{"formula": "rhombohedral F6 Si1 Sr1", "sg": "R3̄", "xc": "DFT-r2SCAN", "atomic volume [A^3/atom]": 17.2}
{"formula": "trigonal As2 B3 In1 N2", "sg": "P3m1", "xc": "r2SCAN+SOC", "atomic volume [A^3/atom]": 12.4}
{"formula": "ScTe", "sg": "P63/mmc", "experimental value": "volume 24.71 Å³/atom (293 K, diffraction)", "xc": "TM", "atomic volume [A^3/atom]": 24.7}
{"formula": "orthorhombic Co5 Ta1", "sg": "Cmmm", "xc": "r2SCAN+rVV10", "atomic volume [A^3/atom]": 11.5}
{"formula": "tetragonal Ag1 In1 Mn1 Zn1", "sg": "P4mm", "case": "-0.75% uniaxial strain along [110]", "xc": "DFT-r2SCAN", "atomic volume [A^3/atom]": 16.9}
{"formula": "rhombohedral Mg1 Pb4 S5", "sg": "R3̄m", "xc": "MACE-MPA-0 (machine-learned potential)", "atomic volume [A^3/atom]": 25.3}
{"formula": "orthorhombic Ge2 Nb1 Sn1", "sg": "Pmc2₁", "xc": "DFT-r2SCAN", "atomic volume [A^3/atom]": 19.6}
{"formula": "BaCuO2", "sg": "Cmcm", "xc": "MACE-MPA-0 (machine-learned potential)", "atomic volume [A^3/atom]": 17.0}
{"formula": "tetragonal Au2 Ca1 Si2", "sg": "I4/mmm", "experimental value": "volume 18.70 Å³/atom (diffraction)", "xc": "r2SCAN+rVV10", "atomic volume [A^3/atom]": 18.7}
{"formula": "rhombohedral ordered Sn₀.₈Ge₀.₂Te", "sg": "R3̄m", "xc": "DFT-PBEsol", "atomic volume [A^3/atom]": 30.0}
{"formula": "tetragonal Ge4 Ir1 Pd1", "sg": "P4/mmm", "xc": "DFT-HSE06", "atomic volume [A^3/atom]": 17.4}
{"formula": "TlInSeCl6", "sg": "I-4", "xc": "DFT-r2SCAN", "atomic volume [A^3/atom]": 27.0}